We ran DFT-r2SCAN on GdGa3O6 (space group R3) (-2.4% uniaxial strain along [0001]) (remark: without LO-TO splitting) and found that its highest Γ-point phonon frequency is 707 1/cm.

When Cd₃ZnS₂Te₂ (space group P3m1) (at a pressure of 6 GPa) is calculated with DFT-r2SCAN (remark: without LO-TO splitting), the highest Γ-point phonon frequency is 340 1/cm.

When CuGeBi (space group F-43m) is calculated with DFT-HSE06 (remark: without LO-TO splitting), the highest Γ-point phonon frequency is 123 1/cm.

We ran DFT-HSE06 on NiCu2 (space group I4/mmm) (-0.8% uniaxial strain along [110]) (remark: without LO-TO splitting) and found that its highest Γ-point phonon frequency is 243 1/cm.

When InBiTa₂O₈ (indium bismuth tantalum oxide) (space group P-1) ((001)-plane biaxial strain: +1.6%) is calculated with DFT-r2SCAN (remark: without LO-TO splitting), the highest Γ-point phonon frequency is 875 1/cm.

When CuAuGaBO₄ (space group I-4) is calculated with DFT-r2SCAN (remark: without LO-TO splitting), the highest Γ-point phonon frequency is 853 1/cm.

When Ni₂GaAl intermetallic (space group P4/mmm) is calculated with DFT-PBEsol (remark: without LO-TO splitting), the highest Γ-point phonon frequency is 333 1/cm.

When AlB₃AsSb₃ (space group Pmm2) is calculated with DFT-HSE06 (remark: without LO-TO splitting), the highest Γ-point phonon frequency is 623 1/cm.

When Ta₄CuAg₂ intermetallic (space group Cmmm) is calculated with DFT-PBEsol (remark: without LO-TO splitting), the highest Γ-point phonon frequency is 317 1/cm.

When Cd₄HgSeTe₄ (space group R3m) is calculated with PET-OMat-S (machine-learned potential) (remark: without LO-TO splitting), the highest Γ-point phonon frequency is 171 1/cm.

We ran MACE-MPA-0+D3(BJ) (machine-learned potential) on PbCl4 (space group C2/c) (remark: without LO-TO splitting) and found that its highest Γ-point phonon frequency is 319 1/cm.

When HfRhCo₄ intermetallic (space group F-43m) is calculated with DFT-r2SCAN (remark: without LO-TO splitting), the highest Γ-point phonon frequency is 302 1/cm.

We ran DFT-HSE06 on Zr₂AgAuZn₂ intermetallic (space group P-6m2) (remark: without LO-TO splitting) and found that its highest Γ-point phonon frequency is 234 1/cm.

When Sc2O2S (space group P-3m1) is calculated with DFT-r2SCAN (remark: without LO-TO splitting), the highest Γ-point phonon frequency is 517 1/cm.

When cubic caesium silver bismuth bromide ((001)-plane biaxial strain: +0.5%) is calculated with DFT-r2SCAN (remark: without LO-TO splitting), the highest Γ-point phonon frequency is 173 1/cm. Experimentally, Cs2AgBiBr6 (Fm-3m) has a highest zone-centre phonon of 177 cm⁻¹ (by Raman spectroscopy, on a single crystal).

We ran CHGNet 0.3.0 (machine-learned potential) on Mn (space group R-3m) (at 10 GPa) (remark: without LO-TO splitting) and found that its highest Γ-point phonon frequency is 259 1/cm.

When YZnPO (space group R-3m) is calculated with DFT-HSE06 (remark: without LO-TO splitting), the highest Γ-point phonon frequency is 477 1/cm.

We ran PET-OMat-S (machine-learned potential) on Ag3BiTe4 (space group I4/mmm) (on the lattice of In3BiTe4) (remark: without LO-TO splitting) and found that its highest Γ-point phonon frequency is 64 1/cm.

When HZnOF (space group Pnma) is calculated with PET-OMat-S (machine-learned potential) (remark: without LO-TO splitting), the highest Γ-point phonon frequency is 3533 1/cm.

When PtSSe (space group P3m1) is calculated with r2SCAN+D3(BJ) (remark: without LO-TO splitting), the highest Γ-point phonon frequency is 331 1/cm.

We ran MACE-MPA-0+D3(BJ) (machine-learned potential) on Zr₂Sn₃S₁₀ (zirconium tin sulfide) (space group P-3m1) (remark: without LO-TO splitting) and found that its highest Γ-point phonon frequency is 348 1/cm.

We ran PET-OMAD-S+D3(BJ) (machine-learned potential) on InGa₂Al₃As₆ (indium gallium aluminum arsenide) (space group P3m1) (remark: without LO-TO splitting) and found that its highest Γ-point phonon frequency is 375 1/cm.

We ran DFT-PBEsol on Cs₃TaO₂S₂ (space group Imm2) (at a pressure of 2 GPa) (remark: without LO-TO splitting) and found that its highest Γ-point phonon frequency is 846 1/cm.

We ran Hartree-Fock on NaCaLuH₆ (sodium calcium lutetium hydride) (space group P-6) (at a pressure of 5 GPa) (remark: without LO-TO splitting) and found that its highest Γ-point phonon frequency is 1385 1/cm.

When CdAl₂Te₄ (cadmium aluminum telluride) (space group I422) is calculated with PET-OMAD-S (machine-learned potential) (remark: without LO-TO splitting), the highest Γ-point phonon frequency is 328 1/cm.

When HgZn₂S₂Se (space group Imm2) is calculated with DFT-PBEsol (remark: without LO-TO splitting), the highest Γ-point phonon frequency is 300 1/cm.

When PbGe₂Si₅ (space group P3m1) is calculated with PET-OMat-S (machine-learned potential) (remark: without LO-TO splitting), the highest Γ-point phonon frequency is 472 1/cm.

When LaPtZn intermetallic (space group P-6m2) is calculated with DFT-r2SCAN (remark: without LO-TO splitting), the highest Γ-point phonon frequency is 192 1/cm.

When CN₂OS₂ (space group P2₁2₁2₁) (at a pressure of 2 GPa) is calculated with rVV10 (remark: without LO-TO splitting), the highest Γ-point phonon frequency is 2140 1/cm.

When RuNi₂Ag intermetallic (space group R-3m) is calculated with PET-OMat-S (machine-learned potential) (remark: without LO-TO splitting), the highest Γ-point phonon frequency is 254 1/cm.

We ran GFN1-xTB (tight binding) on SiGe7 (space group P-4m2) (-1% uniaxial strain along [110]) (remark: without LO-TO splitting) and found that its highest Γ-point phonon frequency is 313 1/cm.

We ran DFT-PBEsol on BaPb₃Ga₄O₁₀ (barium lead gallium oxide) (space group P1) (remark: without LO-TO splitting) and found that its highest Γ-point phonon frequency is 784 1/cm.